DFT results

We ran r²SCAN+rVV10 on an arsenic atom occupying a tellurium lattice site (site 2 of 3) in hexagonal molybdenum(IV) telluride [P$\bar{6}$m2, no. 187] (x_As = 2.38%) and found that its net spin moment of the cell is 1 μB and its largest spin moment on one atom is 0.193 μB. When monoclinic Sc4 Si1 Te3 [P2/c, no. 13] is calculated with TM, the density of states within about 0.4 eV of the Fermi level is 0.450 states/eV per atom. When tetragonal Bi4 Mg1 Sr2 Zn1 [I$\bar{4}$m2, no. 119] is calculated with HSE06 (remark: doubtful: it includes the strain energy of another functional's geometry), the formation energy is -0.62 eV/atom. When a molybdenum atom occupying an aluminum lattice site (site 2 of 2) in D022 titanium trialuminide (sublattice concentration 1/27) is calculated with r²SCAN+SOC, the density of states within about 0.4 eV of the Fermi level is 0.466 states/eV per atom. We ran HSE12s on Pt2Al3 [P-3m1] and found that its density of states within about 0.4 eV of the Fermi level is 0.155 states/eV per atom. We ran HSE12s on tetragonal Ni4 Ti1 (110) [I4/m, no. 87] (film 11.9 angstroms in thickness) and found that its work function is 3.98 eV. When a nickel atom occupying a cobalt lattice site (site 3 of 3) in orthorhombic Al6 Co5 Ru1 [Cmmm, no. 65] (x_Ni = 20%) is calculated with r²SCAN, the lattice constant a is 4.024 Å, the lattice constant b is 12.08 Å, the lattice constant c is 5.774 Å, the mean distance from the doped site to its 14 nearest neighbours is 2.647 Å and the change in volume per atom is 0.528 %. We ran vdW-DF-C09 on tetragonal Cu1 La1 Y2 (110) [P4/mmm, no. 123] (film 4.9 angstroms in thickness) and found that its work function is 2.21 eV. When monoclinic Cu1 S3 Sc5 Se5 [Cm, no. 8] is calculated with r²SCAN, the volume is 23.1 Å³/atom. We ran HSE06 on the (010) surface of Rb2AgCl7 [C2/m] (6.9 Å film) and found that its electron affinity is 5.79 eV. We ran HSE06 on hexagonal Au1 C2 In1 Ti4 (11$\bar{2}$0) [P$\bar{6}$m2, no. 187] (film 4.6 angstroms in thickness) and found that its work function is 3.66 eV. When a copper atom occupying a cobalt lattice site in tetragonal Al5 Co1 Ta1 [P4/mmm, no. 123] (sublattice concentration 1/4) is calculated with LDA (remark: doubtful: it includes the strain energy of another functional's geometry), the substitution energy is 1.52 eV. When a neutral La vacancy in L12 LaSn3 [Pm-3m] (32-atom cell, Sn-rich) is calculated with PBEsol, the formation energy is 0.09 eV. We ran evGW0@r²SCAN on monoclinic Pb2 Se3 Sn2 Te1 [Cm, no. 8] and found that its theoretical band gap is 0.76 eV. We ran HSE06 on tetragonal Au2 Ga1 La1 Zn1 (100) [I$\bar{4}$m2, no. 119] (film 6.5 angstroms in thickness) and found that its density of states within about 0.2 eV of the Fermi level is 0.512 states/eV per atom. When tetragonal ordered Mg$_{2}$In$_{2.5}$Ga$_{0.5}$ [P4/mmm, no. 123] is calculated with r²SCAN, the density of states within about 0.4 eV of the Fermi level is 0.356 states/eV per atom. We ran EV93 on rhombohedral Ag1 Pt2 Sn4 [R$\bar{3}$m, no. 166] and found that its density of states within about 0.4 eV of the Fermi level is 0.350 states/eV per atom. We ran EV93 on a neutral O vacancy (site 1 of 2) in Sr2MnAsO6 [I4/m] (40-atom cell) and found that its net spin moment of the cell is 18 μB and its largest spin moment on one atom is 4.026 μB. When monoclinic Nb1 Pd6 Pt2 (001) [C2/m, no. 12] (film 17.7 angstroms in thickness) is calculated with HSE06 (remark: doubtful: it includes the strain energy of another functional's geometry), the surface energy is 1.46 J/m2. We ran r²SCAN on tetragonal Fe8 Ga1 [I4/mmm, no. 139] and found that its magnetic moment is 2.32 μB/atom. We ran PET-MAD-S 1.6 (machine-learned potential) on the (100) surface of Ca3Pt2Au [Cmmm] (7.4 Å film) and found that its surface energy is 0.77 J/m2. We ran HSE06 on As substituting for S (site 1 of 2) in SnC2N2S2 [P-1] (1 in 8) and found that its theoretical widest gap near the Fermi level is 1.580 eV, its theoretical gap between filled and empty levels is 0.994 eV, its net spin moment of the cell is 1 μB and its largest spin moment on one atom is 0.359 μB. Measurements on undoped SnC2N2S2 (P-1) find an optical gap of 3.37 eV (powder, diffuse reflectance). We ran LAK on neutral antisite niobium on the hafnium sublattice in trigonal C3 Hf2 Nb1 [P$\bar{3}$m1, no. 164] (24-atom supercell, referenced to the pure elements) (remark: doubtful: it includes the strain energy of another functional's geometry) and found that its formation energy is 0.79 eV. When a neutral vacancy on the indium sublattice (next to 1 Ga and 3 Te) in rhombohedral Ga1 In1 Se1 Te1 [R3m, no. 160] (32-atom supercell, referenced to the pure elements) is calculated with vdW-DF-C09 (remark: doubtful: it includes the strain energy of another functional's geometry), the formation energy is 2.06 eV. We ran PBEsol on tetragonal Sc1 Sn1 Te1 (101) [P4/nmm, no. 129] (film 11.1 angstroms in thickness) (remark: doubtful) and found that its density of states within about 0.2 eV of the Fermi level is 0.629 states/eV per atom. We ran PET-OMat-S (machine-learned potential) on monoclinic Nb4 S2 Se2 Ta1 (001) [C2/m, no. 12] (film 13.9 angstroms in thickness) and found that its surface energy is 0.54 J/m2. When a bismuth atom occupying a vanadium lattice site in α-copper(II) orthovanadate (sublattice concentration 1/4) is calculated with r²SCAN0 (remark: doubtful), the theoretical widest gap near the Fermi level is 3.382 eV, the theoretical gap between filled and empty levels is 3.382 eV, the net spin moment of the cell is 4 μB and the largest spin moment on one atom is 0.791 μB. As measured, undoped Cu3V2O8 (P-1) has a band gap of 2.18 eV (powder, diffuse reflectance). We ran PBEsol on tetragonal Mg5 Pd1 Rh4 [P4/mmm, no. 123] and found that its density of states within about 0.2 eV of the Fermi level is 0.516 states/eV per atom, its shear modulus (Hill average) is 60.98 GPa, its Young's modulus (Hill average) is 157.2 GPa, its elastic constant C11 is 181.0 GPa, its elastic constant C12 is 96.53 GPa and its elastic constant C13 is 96.08 GPa. When trigonal Mo1 Si1 Ti1 [P31m, no. 157] is calculated with r²SCAN, the density of states within about 0.4 eV of the Fermi level is 0.786 states/eV per atom. When orthorhombic Be1 Se3 Te2 Zn4 (100) [Imm2, no. 44] (film 6.1 angstroms in thickness) is calculated with PBEsol, the surface energy is 0.40 J/m2. We ran PBEsol on orthorhombic Mg2 Pd1 Y1 [Cmcm, no. 63] (remark: without LO-TO splitting) and found that its highest zone-center phonon is 262 cm-1. We ran PBEsol on tetragonal Ge2 La1 Pd1 Si1 (100) [I4mm, no. 107] (film 4.4 angstroms in thickness) and found that its theoretical band gap is 0.00 eV.